Calculated properties

Calculations on tetragonal Br4 Cs2 I2 Sn1 in #139 with HSE12 yield a calculated band gap of 2.26 eV. In the lab, Br4 Cs2 I2 Sn1 (alloy, Fm-3m) shows a band gap of 1.63 eV (film, from diffuse reflectance spectra).

With vdW-DF2, we obtain for the (001) face of tetragonal Ag-In compound Ag2In in #141 (12.6 Å film) a calculated band gap of 0.00 eV.

With r2SCAN meta-GGA, we obtain for tetragonal Zn-Cd-In-Ga compound Zn2CdInGa2 in #99 a calculated band gap of 0.00 eV.

With HISS, we obtain for the (11-20) face of rhombohedral rubidium scandium sulfide (RbScS2) in #166 (7.6 Å film) a calculated band gap of 3.71 eV.

Calculations on the (101) face of tetragonal platinum monosilicide in #140 (8.0 Å film) with HSE06 hybrid DFT yield a calculated band gap of 0.00 eV. In experiments on bulk PtSi (phase not stated), the band gap is 0 eV (metallic, no gap).

Calculations on the (100) face of tetragonal Ni-Ag-Cu compound NiAgCu2 in #139 (3.7 Å film) with HSE06 hybrid DFT yield a calculated band gap of 0.00 eV.

With HISS, we obtain for the (11-20) face of rhombohedral rubidium potassium hydride (Rb4KH5) in #166 (4.1 Å film) a calculated band gap of 3.53 eV.

With HISS, we obtain for a (001)-oriented film of dilead trioxide (about 9 Å thick, with Si for the outermost Pb) a calculated band gap of 0.78 eV.

With HSE06 hybrid DFT, we obtain for orthorhombic rubidium sodium cadmium selenide (RbNaCdSe2) in #66 a calculated band gap of 2.34 eV.

Calculations on the (110) surface of Ir2CoGe4 in C2/m (9.8 Å film) with PBEsol+DMFT yield a calculated band gap of 0.00 eV.

With HISS, we obtain for the (010) surface of In3Ga2P3Sb2 in Cm (6.3 Å film) a calculated band gap of 1.08 eV.

Calculations on AlB2-type zirconium boride with DFT (PBEsol) yield a calculated band gap of 0.00 eV.

With HSE06 hybrid DFT, we obtain for the (100) face of tetragonal Ca-Mg-La compound CaMg5La2 in #139 (5.0 Å film) a calculated band gap of 0.00 eV.

Calculations on orthorhombic cadmium tungsten selenide (CdWSe4) in #30 with HSE06 hybrid DFT yield a calculated band gap of 0.00 eV.

With HSE06 hybrid DFT, we obtain for the (010) face of monoclinic Al2 As5 B2 In1 in #8 (5.6 Å film) a calculated band gap of 0.73 eV.

Calculations on tetragonal Zr-Rh-Au compound Zr2Rh2Au in #127 with PBEsol+DMFT yield a calculated band gap of 0.00 eV.